Calculated properties

At the r²SCAN level, Ni<sub>2</sub>RhTe<sub>2</sub> in P2<sub>1</sub>/m shows an energy of formation of -0.18 eV per atom. According to HSE06, Ga2Te2Se in Cc has a theoretical band gap of 1.44 eV. In experiments on Ga2Te2Se (defect zincblende, vacancies without long-range order, F-43m), the band gap is 1.27 eV (optical transmission and reflectance). At the r²SCAN level, Ti4C2SbAs in P-6m2 shows a nearest neighbours (Ti–C) of 2.15 Å, a nearest neighbours (Ti–As) of 2.61 Å and a nearest neighbours (Ti–Sb) of 2.89 Å. At the r²SCAN level, TiNbPd<sub>2</sub> in P4/mmm shows a mean Bader charge (Ti) of 1.27 e, a mean Bader charge (Nb) of 0.89 e and a mean Bader charge (Pd) of -1.08 e.